Computed values

According to r2SCAN+rVV10, orthorhombic manganese tribromide (Fddd, #70) has a volume of 27 Å³ per atom.
At the r2SCAN level, ScCrO2(OH)2 (Fdd2) shows a volume of 9 Å³ per atom.
At the r2SCAN+U level, SrCdMn2O6 (C2221) shows a volume of 11 Å³ per atom.
According to r2SCAN+U, monoclinic MoO₅Se (P2₁/c, #14) has a volume of 15 Å³ per atom.
At the r2SCAN+rVV10 level, trigonal calcium bismuthide (P-3m1, #164) shows a volume of 35 Å³ per atom.
According to r2SCAN+U+rVV10, MnV3(OH)12 (P1) has a volume of 7 Å³ per atom.
According to r2SCAN, orthorhombic BeNiP (Pnma, #62) has a volume of 11 Å³ per atom.
At the r2SCAN level, monoclinic KLaS₆Ti₂ (C2/m, #12) shows a volume of 28 Å³ per atom.
At the r2SCAN+U level, hexagonal Cl₆CrRu (P-62m, #189) shows a volume of 25 Å³ per atom.
At the r2SCANh level, cubic AlNbO₆Ra₂ (Fm-3m, #225) shows a volume of 13 Å³ per atom.
According to r2SCAN+U, hexagonal vanadium monoxide (P-6m2, #187) has a volume of 10 Å³ per atom. Measurements on VO (Fm-3m) find a volume of 8.57 Å³/atom (diffraction).
According to r2SCAN, Fe2NiIrPt (R3m) has a volume of 13 Å³ per atom.